First-principles data

compound; space group; method; result; measured
AuV₂; C2/m; PBEsol; bulk modulus B0 191 GPa; -
Ga₂Np; Fd3̄m; PBEsol; "density of states N(E) averaged over approximately EF ± 0.2 eV 1.822 states/eV per atom; spin polarization near EF 69.73 %; maximum local spin moment 3.882 μB"; Ga2Np (P6/mmm): ordered moment = 2.39 μB (for Np, Mössbauer spectroscopy and magnetization)